Simulation summary

According to GGA-PBEsol, IrCu5 (space group R-3m) (at 6 GPa) has an a-axis length of 4.253 Å, a cell length c of 14.37 Å, a density of 11.29 g/cc, an average nearest-neighbor distance ⟨d_NN⟩ of 2.348 Å, a distance from copper to the closest atom in its first coordination shell of 2.309 Å and a distance from Cu to its farthest first-shell neighbor of 2.523 Å. Measurements on TiO2 (P42/mnm) find a = 4.594, c = 2.958 Å (rutile, 298 K) and a density of 4.1 g/cm³ (rutile, powder). At the GGA-PBEsol level, rutile TiO₂ (space group P4₂/mnm) shows an a-axis length of 4.594 Å, a cell length c of 2.943 Å, a density of 4.271 g/cc, an average nearest-neighbor distance ⟨d_NN⟩ of 1.944 Å, a distance from oxygen to the closest atom in its first coordination shell of 1.944 Å and a distance from O to its farthest first-shell neighbor of 1.977 Å. At the r²SCAN level, SnSi₁₁ (space group P3m1) ((0001) biaxial strain, ε = -2.25%) shows an a-axis length of 3.803 Å, a cell length c of 19.53 Å, a density of 2.904 g/cc, an average nearest-neighbor distance ⟨d_NN⟩ of 2.348 Å, a distance from silicon to the closest atom in its first coordination shell of 2.334 Å and a distance from Si to its farthest first-shell neighbor of 2.582 Å. According to GGA-PBEsol, W₂MoO₉ (space group Cmmm) ((100) biaxial strain, ε = -1.5%) has an a-axis length of 7.417 Å, a cell parameter along the b axis of 12.58 Å, a cell length c of 3.735 Å, a density of 5.793 g/cc, an average nearest-neighbor distance ⟨d_NN⟩ of 1.879 Å and a distance from oxygen to the closest atom in its first coordination shell of 1.867 Å. According to GGA-PBEsol, KNa₂CuO₂ (space group I4mm) has an a-axis length of 4.378 Å, a cell length c of 10.54 Å, a density of 2.969 g/cc and an average nearest-neighbor distance ⟨d_NN⟩ of 2.111 Å. When MnTe (NiAs type (B8), P63/mmc) at ambient pressure is measured, a = 4.13, c = 6.71 Å. When MnTe (hexagonal, P63/mmc) at ambient pressure is measured, the density is 6 g/cm³ (298 K). According to GGA-PBEsol, MnTe (space group P6₃/mmc) (under 4 GPa) has an a-axis length of 3.838 Å, a cell length c of 5.970 Å, a density of 7.962 g/cc, an average nearest-neighbor distance ⟨d_NN⟩ of 2.671 Å, a distance from manganese to the closest atom in its first coordination shell of 2.671 Å and a distance from Mn to its farthest first-shell neighbor of 2.985 Å. According to r²SCAN, IrCu₆Al (space group R3̄m) ((0001) biaxial strain, ε = -3%) has an a-axis length of 3.969 Å, a cell length c of 20.74 Å, a density of 10.57 g/cc, an average nearest-neighbor distance ⟨d_NN⟩ of 2.432 Å, a distance from iridium to the closest atom in its first coordination shell of 2.487 Å and a distance from Ir to its farthest first-shell neighbor of 2.857 Å. At the GGA-PBEsol level, ScIn₃O₆ (space group R3) (-1% uniaxial strain parallel to [0001]) shows an a-axis length of 5.478 Å, a cell length c of 14.36 Å, a density of 6.479 g/cc, an average nearest-neighbor distance ⟨d_NN⟩ of 2.103 Å, a distance from indium to the closest atom in its first coordination shell of 2.125 Å and a distance from In to its farthest first-shell neighbor of 2.271 Å. According to GGA-PBE, GeSi₂O₆ (space group C2) ((001) biaxial strain, ε = +1%) has an a-axis length of 8.895 Å, a cell parameter along the b axis of 5.055 Å, a cell length c of 5.552 Å, a density of 2.991 g/cc, an average nearest-neighbor distance ⟨d_NN⟩ of 1.645 Å and a distance from germanium to the closest atom in its first coordination shell of 1.753 Å. At the GGA-PBE level, Ho₂Mn₁₂P₇ (space group P6̄) shows an a-axis length of 9.272 Å and a cell length c of 3.592 Å. At the PBE+D3(BJ) level, VAsCl (space group Amm2) shows an a-axis length of 13.23 Å, a cell parameter along the b axis of 3.099 Å, a cell length c of 5.149 Å, a density of 5.075 g/cc, an average nearest-neighbor distance ⟨d_NN⟩ of 2.473 Å and a distance from chlorine to the closest atom in its first coordination shell of 2.374 Å. According to rev-vdW-DF2, GeGa₂Te₄ (space group R3̄m) (+1.5% uniaxial strain parallel to [0001]) has an a-axis length of 4.082 Å, a cell length c of 39.71 Å, a density of 6.281 g/cc, an average nearest-neighbor distance ⟨d_NN⟩ of 2.813 Å, a distance from gallium to the closest atom in its first coordination shell of 2.739 Å and a distance from Ga to its farthest first-shell neighbor of 3.069 Å. As measured, NaH (Fm-3m) has a = 4.88 Å (rock salt, X-ray diffraction) and a density of 1.4 g/cm³ (rock-salt). At the GGA-PBEsol level, B1 NaH shows an a-axis length of 4.792 Å, a density of 1.449 g/cc, an average nearest-neighbor distance ⟨d_NN⟩ of 2.396 Å, a distance from sodium to the closest atom in its first coordination shell of 2.396 Å and a distance from Na to its farthest first-shell neighbor of 2.396 Å. According to LDA, Sn2HfGeSi2N8 (space group Pm) (-1.6% biaxial strain in the (001) plane) has an a-axis length of 8.027 Å, a cell parameter along the b axis of 3.100 Å, a cell length c of 8.252 Å, a density of 5.968 g/cc, an average nearest-neighbor distance ⟨d_NN⟩ of 1.821 Å and a distance from germanium to the closest atom in its first coordination shell of 1.800 Å. According to GGA-PBEsol, ZrTaSi₂ (space group P2₁/m) (-0.8% uniaxial strain parallel to [001]) has an a-axis length of 5.138 Å, a cell parameter along the b axis of 3.778 Å, a cell length c of 6.600 Å, a density of 8.514 g/cc, an average nearest-neighbor distance ⟨d_NN⟩ of 2.539 Å and a distance from tantalum to the closest atom in its first coordination shell of 2.624 Å. According to r²SCAN, TiRuO₃ (space group R3c) has an a-axis length of 4.880 Å, a cell length c of 14.94 Å, a density of 6.367 g/cc, an average nearest-neighbor distance ⟨d_NN⟩ of 1.962 Å, a distance from oxygen to the closest atom in its first coordination shell of 1.939 Å and a distance from O to its farthest first-shell neighbor of 2.109 Å. At the GGA-PBE level, Pt₂Ni₂GeSi₃ (space group Pm) shows an a-axis length of 5.416 Å, a cell parameter along the b axis of 3.531 Å, a cell length c of 5.941 Å, a density of 9.712 g/cc, an average nearest-neighbor distance ⟨d_NN⟩ of 2.354 Å and a lattice angle β of the conventional cell of 90.29 degrees. Measurements on C (Fd-3m) find a = 3.56 Å (diamond) and a density of 3.5 g/cm³ (diamond, 300 K). According to GGA-PBE, C (space group Fd-3m) has an a-axis length of 3.573 Å, a density of 3.497 g/cc, an average nearest-neighbor distance ⟨d_NN⟩ of 1.547 Å, a distance from carbon to the closest atom in its first coordination shell of 1.547 Å and a distance from C to its farthest first-shell neighbor of 1.547 Å. According to GGA-PBEsol, Ba2TiSnO6 (space group Fm-3m) (at 8 GPa) has an a-axis length of 7.986 Å, a density of 7.005 g/cc and an average nearest-neighbor distance ⟨d_NN⟩ of 2.134 Å. According to LDA, In₂Ga₂AlN₅ (space group R3m) (+1% uniaxial strain parallel to [112̄0]) has an a-axis length of 3.058 Å, a cell length c of 37.73 Å, a density of 7.548 g/cc, an average nearest-neighbor distance ⟨d_NN⟩ of 2.134 Å, a distance from gallium to the closest atom in its first coordination shell of 2.095 Å and a distance from Ga to its farthest first-shell neighbor of 2.162 Å. In the lab, AlTaO4 (Pbcn) shows a = 4.473, b = 11.308, c = 4.775 Å (diffraction, on the paper's own axes). In the lab, unstrained AlTaO4 (alumotantite, Pbcn) shows a density of 7.47 g/cm³. According to GGA-PBE, alumotantite (AlTaO₄) ((100) biaxial strain, ε = -1%) has an a-axis length of 4.552 Å, a cell parameter along the b axis of 11.28 Å, a cell length c of 4.757 Å, a density of 7.394 g/cc, an average nearest-neighbor distance ⟨d_NN⟩ of 1.896 Å and a distance from aluminum to the closest atom in its first coordination shell of 1.883 Å. At the rev-vdW-DF2 level, PbGeAs2 (space group R3m) shows an a-axis length of 4.002 Å, a cell length c of 26.62 Å, a density of 5.798 g/cc and an average nearest-neighbor distance ⟨d_NN⟩ of 2.542 Å. At the rev-vdW-DF2 level, MoSn₂S₆ (space group C2/m) (+2% uniaxial strain parallel to [100]) shows an a-axis length of 19.89 Å, a cell parameter along the b axis of 3.511 Å, a cell length c of 5.565 Å, a density of 4.496 g/cc, an average nearest-neighbor distance ⟨d_NN⟩ of 2.491 Å and a distance from tin to the closest atom in its first coordination shell of 2.563 Å. At the PBE+U level, Cd2NiTa2O8 (space group C2/c) shows an a-axis length of 19.51 Å, a cell parameter along the b axis of 6.223 Å, a cell length c of 5.382 Å and a lattice angle β of the conventional cell of 91.50 degrees. At the PBE+U level, BiNiO₂F₂ (space group C2/c) shows an a-axis length of 11.89 Å, a cell parameter along the b axis of 5.356 Å, a cell length c of 5.442 Å and a lattice angle β of the conventional cell of 113.1 degrees. Experiment gives unstrained MoS2 (3R, R3m) a density of 5.0098 g/cm³ (single crystal). Experiment gives unstrained MoS2 (molybdenite-3R, R3m) a = 3.16, c = 18.45 Å. At the PBE+D3(BJ) level, rhombohedral MoS₂ (+2.4% uniaxial strain parallel to [112̄0]) shows an a-axis length of 3.157 Å, a cell length c of 17.87 Å, a density of 5.095 g/cc, an average nearest-neighbor distance ⟨d_NN⟩ of 2.392 Å, a distance from sulfur to the closest atom in its first coordination shell of 2.391 Å and a distance from S to its farthest first-shell neighbor of 2.412 Å. In experiments on TbN (Fm-3m), a = 4.92 Å and the density is 9.55 g/cm³ (cubic, 298 K). According to GGA-PBE, rock-salt TbN has an a-axis length of 4.908 Å, a density of 9.714 g/cc, an average nearest-neighbor distance ⟨d_NN⟩ of 2.454 Å, a distance from terbium to the closest atom in its first coordination shell of 2.454 Å and a distance from Tb to its farthest first-shell neighbor of 2.454 Å. In experiments on ScAlO3 (perovskite, Pnma), the density is 4.28 g/cm³. At the GGA-PBE level, ScAlO₃ (space group R3c) shows an a-axis length of 5.111 Å, a cell length c of 13.32 Å, a density of 3.963 g/cc and an average nearest-neighbor distance ⟨d_NN⟩ of 1.928 Å. Measurements on MoN (phase not stated) find a density of 9180 kg/m³. At the r2SCAN+D3(BJ) level, MoN (space group P63/mmc) shows an a-axis length of 2.840 Å, a cell length c of 11.37 Å, a density of 9.193 g/cc, an average nearest-neighbor distance ⟨d_NN⟩ of 2.153 Å and a min. NN distance for Mo of 2.135 Å. At the LDA level, La₂AlRuO₆ (space group P4/mmm) (under 3 GPa) shows an a-axis length of 3.808 Å, a cell length c of 7.600 Å, a density of 7.560 g/cc, an average nearest-neighbor distance ⟨d_NN⟩ of 2.033 Å, a distance from aluminum to the closest atom in its first coordination shell of 1.819 Å and a distance from Al to its farthest first-shell neighbor of 1.904 Å. At the GGA-PBEsol level, CoVO₄ (space group Cmmm) ((010) biaxial strain, ε = -1%) shows an a-axis length of 6.099 Å, a cell parameter along the b axis of 6.263 Å, a cell length c of 2.777 Å, a density of 5.444 g/cc, an average nearest-neighbor distance ⟨d_NN⟩ of 1.848 Å and a distance from vanadium to the closest atom in its first coordination shell of 1.856 Å. According to GGA-PBE, TaNbSe3 (space group P21/m) has an a-axis length of 6.650 Å, a cell parameter along the b axis of 3.434 Å, a cell length c of 9.263 Å, a density of 8.270 g/cc, an average nearest-neighbor distance ⟨d_NN⟩ of 2.585 Å and a lattice angle β of the conventional cell of 104.2 degrees.